First-principles data

crystal, symmetry, system, functional, remark, heat of formation [eV per atom], experiment
Zr4InCdC2, P-6m2, -, HSE, doubtful: it includes the strain energy of another functional's geometry, -0.76, -
Cd4La3CePd8, R-3m, -, r²SCAN, -, -0.69, -
Au5NiSb, P4/mmm, -, LAK, doubtful: it includes the strain energy of another functional's geometry, 0.18, -
NaIn3, Pm-3m, -, WC, -, -0.12, -
SrInAs, P-6m2, -, DFT-LDA, -, -0.62, -
Pt2TaTe6, C2/m, -, DFT-LDA, doubtful: it includes the strain energy of another functional's geometry, -0.15, -
WCr2PtN, P4/mmm, -, WC, doubtful: it includes the strain energy of another functional's geometry, -0.42, -
Ba2CoAuN2, Pmmm, -, GGA-PBEsol, -, -0.41, -
ZrV2Se4Te2, P3m1, ferromagnetically ordered, mBEEF, doubtful: it includes the strain energy of another functional's geometry, -0.76, -
Sb5AlN3As3, P3m1, -, SevenNet-0 (machine-learned potential), -, 0.17, -
LaSiTe3, P-31m, -, r²SCAN+rVV10, doubtful: it includes the strain energy of another functional's geometry, -0.91, -
CCl3F3Ge, C2/m, -, DFT-LDA, -, -1.41, -
LaTaN2O, Fmmm, initial space group C2/m, r²SCAN, -, -2.25, -
LiNbRuGe, F-43m, -, GGA-PBEsol, -, -0.46, -
Ba2PbUO6, Fm-3m, -, GGA-PBEsol, -, -2.64, -
Ni6In2SnSb, P-6m2, -, GGA-PBEsol, -, -0.16, -
Sr2Cu2CdO2Se2, I4/mmm, -, MACE-MPA-0 (machine-learned potential), -, -1.34, -
PbHgSe2, P4/mmm, -, DFT-LDA, doubtful: it includes the strain energy of another functional's geometry, -0.28, -
TiNi3, Pmmn, -, r²SCAN, -, -0.41, TiNi3 (P63/mmc): formation enthalpy -175 kJ/mol (solution calorimetry in liquid Al)
Hf7TiC2N2, Pmm2, -, HSE, doubtful: it includes the strain energy of another functional's geometry, -1.05, -
Y4Ag4Se3STe4, Pm, -, HSE, -, -1.30, -
NiPtCu12, P-1, -, DFT-LDA, doubtful: it includes the strain energy of another functional's geometry, 0.00, -
Cd2Hg3S3Se2, Imm2, -, r²SCAN, -, -0.43, -
Hf5ZrMnZn5, Imm2, -, HSE, doubtful: it includes the strain energy of another functional's geometry, -0.09, -
Nb2WS2Se4, P3m1, -, r²SCAN+D3(BJ), -, -0.92, -
Lu2Co3NiSi4, I2_12_12_1, -, HSE, doubtful: it includes the strain energy of another functional's geometry, -0.69, -
Hg2SnS2Te, P3m1, -, HSE, doubtful: it includes the strain energy of another functional's geometry, -0.09, -
Sc2MnRu3, P-3m1, -, mBEEF, doubtful: it includes the strain energy of another functional's geometry, -0.36, -
GeSc2S4, I-4m2, -, r²SCAN, -, -1.53, -
Sr2AlBiO6, I4/m, -, r²SCAN, -, -2.52, -
TaMoN2, P-3m1, -, MACE-MPA-0 (machine-learned potential), -, -0.67, -
Ca3PdGa3Ge2, P-62m, -, HSE, doubtful: it includes the strain energy of another functional's geometry, -0.66, -